Computed values

When Nb2Si in I4/mcm, no. 140 is calculated with r2SCAN+rVV10, the heat of formation is -0.64 eV atom⁻¹.

We ran DFT (r2SCAN) on Tc2FeGe5 in P-4n2, no. 118 and found that its atomic volume is 14.8 Å³/atom.

When PrPt2In6Sn (001) in I4/mmm, no. 139 is calculated with RPBE, the specific surface energy is 0.55 J m-2.

When NaCrSi2O6 in C2/c, no. 15 is calculated with hybrid DFT (HSE06), the heat of formation is -2.67 eV atom⁻¹.

When a Ru_Ge center in ordered GeSe0.25S0.75 in P-1, no. 2 is calculated with the study of a defect in HSE06 (with r2SCAN+rVV10's lattice and size correction), the defect acceptor ionization energy E_A − E_V calculated with HSE06 is 1.16 eV and the min(E_T − E_V, E_C − E_T) for the deepest defect level in HSE06 is 0.48 eV.

We ran r2SCAN+rVV10 on LiGeSbTe3 in Cm and found that its atomic volume is 27.8 Å³/atom.

In experiments on Zr2CuSb3 (P-4m2), the volume is 22.51 Å³/atom (diffraction). We ran DFT (r2SCAN) on Zr2CuSb3 in P-4m2, no. 115 and found that its atomic volume is 22.2 Å³/atom.

When Sr8Pa3IrF44 in P1, no. 1 is calculated with DFT (r2SCAN), the heat of formation is -3.27 eV atom⁻¹.